[PBE] Cs2O6BrCl (space group Cm): calculated bandgap energy = 3.71 eV
[revPBE] SiGe (space group Cm): calculated bandgap energy = 0.55 eV [experiment: Si0.5Ge0.5 (alloy, amorphous): optical gap = 1.43 eV (film, hydrogenated a-Si,Ge:H, about 50 at.% Ge, magnetron sputtered, Tauc plot)]
[PBE] orthorhombic InGaSbAs (space group Pmm2, No. 25): calculated bandgap energy = 0.00 eV
[revPBE] orthorhombic Ce₄AuPdCu₂ (space group Pmmm, No. 47): calculated bandgap energy = 0.00 eV
[rSCAN] tetragonal K₂Mg₅Sn₃ (space group I4/mmm, No. 139): calculated bandgap energy = 0.00 eV
[PBE0@PBE] rhombohedral Cs₂FI (space group R3̄m, No. 166), at 6 gigapascals: calculated bandgap energy = 5.17 eV
[PBE] WC-type NbN (space group P-6m2), +1% uniaxial strain along [0001], other dimensions held: calculated bandgap energy = 0.00 eV [experiment: unstrained NbN (Fm-3m): band gap = 0 eV (a metal, no gap)]
[LDA] SrAl2ZrO6 (space group P4/mmm), at 8 GPa: calculated bandgap energy = 1.73 eV
[GFN1-xTB (tight binding)] β-Si3N4 (space group P63/m), +3% biaxial strain in the (11-20) plane: calculated bandgap energy = 4.80 eV [experiment: unstrained Si3N4 (amorphous): band gap = 5.0 eV (approximate value)]
[HSE06+D3(BJ)] trigonal CsKBr₂ (space group P3̄m1, No. 164): calculated bandgap energy = 5.55 eV
[r²SCAN] tetragonal Ti₂Ta₂Ir₅Ni (space group P4mm, No. 99): calculated bandgap energy = 0.00 eV
[AM05] BeCo3O4 (space group I-42m) (remark: not the ground state): calculated bandgap energy = 0.00 eV